formula & symmetry & theory & volume [Å³ per atom] & lab value \\
\hline
BaScHfSbSe$_6$ & Pc & HSEsol & 27 & - \\
BaThP$_2$ & R$\bar{3}$m & DFT-r2SCAN & 30 & - \\
Zr$_6$Al$_3$BC$_7$ & R3m & DFT-r2SCAN & 13 & - \\
AlWO$_4$ & Cmmm & r²SCAN+U & 10 & AlWO4 (C2/m): volume 9.78 Å³/atom (diffraction) \\
Cs$_2$Hg$_2$ZnSnSb$_4$ & P3m1 & DFT-HSE06 & 37 & - \\
Sr$_2$VWO$_6$ & Fm$\bar{3}$m & DFT-r2SCAN & 12 & - \\
Mn$_3$Co$_2$ & I4/mmm & DFT-r2SCAN & 12 & - \\
AgVS$_2$ & P6$_3$/mmc & r²SCAN+rVV10 & 17 & - \\
Sc$_4$NiB$_6$ & Cmmm & DFT-r2SCAN & 11 & - \\
Ba2CuO3 & Cmcm & r²SCAN+U & 17 & - \\
Pt5Hf4SnS20 & C2/m & r²SCAN+rVV10 & 21 & - \\
NdScTe$_6$ & C2/m & r²SCAN+rVV10 & 30 & - \\